DFT results

Q: What does MACE-MPA-0 (machine-learned potential) give for BiSbGa2O6 (Cm)?
A: The volume is 13.8 Å³ per atom.

Q: What does vdW-DF3-opt1 give for SrNb₂O₆ (P3̄1m, no. 162)?
A: The volume is 14.2 Å³ per atom.
Experiment gives SrNb2O6 (P21/c) a volume of 13.18 Å³/atom (diffraction).